First-principles data

compound, symmetry, case, lab value, method, remark, result
Ti2SnPtS8, "P2/m, #10", +0.5% biaxial strain parallel to (001), -, GFN1-xTB (tight binding), doubtful: it relaxed to a cell whose proportions differ from the given one's by over 8%, density of states within about 0.4 eV of the Fermi energy 0.592 states/eV per atom; energy relative to the unstrained structure 0.409 meV/atom; mean in-plane stress (negative in compression) 0.606 GPa
Sc3Au2Cu, "P-3m1, #164", -, -, r2SCAN+rVV10, -, density of states within about 0.4 eV of the Fermi energy 0.685 states/eV per atom
Ta3WTi2C6, "P-3m1, #164", "uniaxial [11-20] strain of +1%, laterally clamped", -, vdW-DF3-opt1, -, density of states within about 0.4 eV of the Fermi energy 0.335 states/eV per atom; energy relative to the unstrained structure 1.858 meV/atom; longitudinal stress in uniaxial tension (+) or compression (−) 5.652 GPa
V6Ru7, "R-3m, #166", uniaxially strained by -1.5% along [0001], -, r2SCAN meta-GGA, -, density of states within about 0.4 eV of the Fermi energy 1.094 states/eV per atom; energy relative to the unstrained structure 2.851 meV/atom; longitudinal stress in uniaxial tension (+) or compression (−) -3.913 GPa
CuCr5Se8, "F-43m, #216", -1.2% biaxial strain parallel to (001), -, WC, -, density of states within about 0.4 eV of the Fermi energy 0.299 states/eV per atom; DOS spin polarization near E_F 93.67 %; highest spin moment of any atom 3.467 μB
Co3Pd2, R-3m, spins ferromagnetic, -, HSE06 hybrid DFT, -, density of states within about 0.4 eV of the Fermi energy 0.571 states/eV per atom; DOS spin polarization near E_F -61.43 %; highest spin moment of any atom 2.147 μB
Sc2HfNiCu2Al3, "Imm2, #44", -, -, r2SCAN meta-GGA, -, density of states within about 0.4 eV of the Fermi energy 0.470 states/eV per atom; total energy with respect to the Amm2-ordered phase -1.735 meV/atom
MgCu2Zn3O6, "P31m, #157", -, -, BLYP, -, density of states within about 0.4 eV of the Fermi energy 0.633 states/eV per atom; highest spin moment of any atom 0.000 μB
ZrNb2ReS8, "P3m1, #156", -, -, HSE06+D3(BJ), -, density of states within about 0.4 eV of the Fermi energy 0.403 states/eV per atom
ZrNbZn6, "Amm2, #38", -, -, SOGGA, -, density of states within about 0.4 eV of the Fermi energy 0.518 states/eV per atom
LaOs4As12, "Im-3, #204", "uniaxial [111] strain of -2.4%, laterally clamped", -, DFT (PBEsol), -, density of states within about 0.4 eV of the Fermi energy 0.531 states/eV per atom; energy relative to the unstrained structure 8.449 meV/atom; longitudinal stress in uniaxial tension (+) or compression (−) -6.307 GPa
Co8Mn3FeGa4, Pm-3m, -, -, HSE06 hybrid DFT, -, density of states within about 0.4 eV of the Fermi energy 0.535 states/eV per atom; DOS spin polarization near E_F -47.20 %; highest spin moment of any atom 3.550 μB
Sn7SiC4, "P3m1, #156", -, -, SCAN+rVV10, -, density of states within about 0.4 eV of the Fermi energy 0.282 states/eV per atom
Ni5Al7, Amm2, -, -, r2SCAN meta-GGA, -, density of states within about 0.4 eV of the Fermi energy 0.419 states/eV per atom
Sc2Ni2Se7, "Fd-3m, #227", -, -, rev-vdW-DF2, -, density of states within about 0.4 eV of the Fermi energy 0.418 states/eV per atom
lacunar spinel Nb4GaS8, -, at p = 4 GPa, -, LAK, -, density of states within about 0.4 eV of the Fermi energy 0.479 states/eV per atom
CrNi2Al3, "P4/mmm, #123", -, -, DFT (PBEsol), not the ground state, density of states within about 0.4 eV of the Fermi energy 0.636 states/eV per atom; highest spin moment of any atom 1.852 μB
Sr5Ga5Sn, "P-6m2, #187", -, -, DFT (PBEsol), -, density of states within about 0.4 eV of the Fermi energy 0.371 states/eV per atom
Zn6GaAl, Cmmm, P4/mmm order, -, DFT (PBEsol), -, density of states within about 0.4 eV of the Fermi energy 0.287 states/eV per atom
FeAl5, P-62m, spins ferromagnetic, -, r2SCAN meta-GGA, -, density of states within about 0.4 eV of the Fermi energy 0.341 states/eV per atom; DOS spin polarization near E_F 45.77 %; highest spin moment of any atom 1.134 μB
Sb5BP6, "C2/m, #12", with the lattice vectors of In5BP6, -, DFT (PBEsol), -, density of states within about 0.4 eV of the Fermi energy 0.396 states/eV per atom
TiMo3S6Te2, "P3m1, #156", -, -, r2SCAN meta-GGA, -, density of states within about 0.4 eV of the Fermi energy 0.220 states/eV per atom
MnPt9Au2, P4/mmm, -1.5% biaxial strain in the (100) plane, -, r2SCAN meta-GGA, "doubtful: the run may have ended in a false, metastable or unconverged electronic or spin state", density of states within about 0.4 eV of the Fermi energy 1.153 states/eV per atom; DOS spin polarization near E_F 3.95 %; highest spin moment of any atom 0.172 μB
Lu6TaO12, "R-3, #148", with the lattice vectors of Y6TaO12, -, DFT (PBEsol), "doubtful: the average over energy may be far from the value at the Fermi level itself, and can even change the other way", density of states within about 0.4 eV of the Fermi energy 0.566 states/eV per atom
In4Sb3PS4, "Cm, #8", with the lattice vectors of In4As3PS4, -, r2SCAN meta-GGA, -, density of states within about 0.4 eV of the Fermi energy 0.215 states/eV per atom
Ga5Al3NSb7, Pmm2, -, -, HSE06 hybrid DFT, -, density of states within about 0.4 eV of the Fermi energy 0.072 states/eV per atom
Ta3NbCo8Ga4, "Pm-3m, #221", AFM stacking of FM (110) layers, -, DFT (PBEsol), "doubtful: the cells may differ in a second way, such as a distortion that only some of them made, so their differences needn't come from the stated change", density of states within about 0.4 eV of the Fermi energy 0.883 states/eV per atom; energy relative to the ferromagnetically initialized state 45.56 meV per Co atom
LuCu6N8, "Fm-3m, #225", with the lattice vectors of LuCu6O8, -, optB86b-vdW, "doubtful: the run may have ended in a false, metastable or unconverged electronic or spin state", density of states within about 0.4 eV of the Fermi energy 0.652 states/eV per atom; highest spin moment of any atom 0.000 μB
Al3P2As, "C2/m, #12", Immm-type ordering, -, r2SCAN meta-GGA, -, density of states within about 0.4 eV of the Fermi energy 0.276 states/eV per atom
BaLuP2O8, P-3m1, -2% biaxial strain in the (0001) plane, -, DFT (PBEsol), -, density of states within about 0.4 eV of the Fermi energy 0.732 states/eV per atom; energy relative to the unstrained structure 5.727 meV/atom; mean in-plane stress (negative in compression) -3.047 GPa
Ta2Pd2GeSi, "Pmc2_1, #26", -, -, AM05, -, density of states within about 0.4 eV of the Fermi energy 0.527 states/eV per atom
YFe3, R-3m, -, "ordered moment 1.77 μB (polycrystal, for Fe, 2 K, mean over Fe sites)", DFT (PBEsol), -, density of states within about 0.4 eV of the Fermi energy 1.048 states/eV per atom; DOS spin polarization near E_F -12.29 %; highest spin moment of any atom 1.947 μB